Simulation summary

TPSS gives NaLiBe2As2 (P-3m1) a theoretical Eg^dir of 2.011 eV. DFT-r2SCAN gives the (100) surface of Hg2SnSiAs4 (I-4) (12.0 Å film) a theoretical Eg^dir of 0.860 eV. DFT-r2SCAN predicts that the (001) face of IrPTe (Pbca) (6.1 Å film) has a theoretical Eg^dir of 1.109 eV. HISS gives the (001) face of lisiguangite (BiPtCuS₃) (6.2 Å film) a theoretical Eg^dir of 2.122 eV. DFT-HSE06 predicts that the (112̄0) face of strontium hexafluorogermanate (R3̄m) (10.7 Å film) has a theoretical Eg^dir of 8.274 eV. DFT-r2SCAN gives the (100) surface of PbO (P212121) (7.9 Å film) a theoretical Eg^dir of 1.862 eV. Experimentally, bulk PbO (P4/nmm) has a smallest direct gap of 2.84 eV (300 K, optical absorption). rVV10 predicts that a sheet of C₃NH₅Br (P1̄) (1 layer) has a theoretical Eg^dir of 3.711 eV. DFT-HSE06 predicts that the (001) face of SnPdS (P2₁3) (9.2 Å film) has a theoretical Eg^dir of 0.729 eV.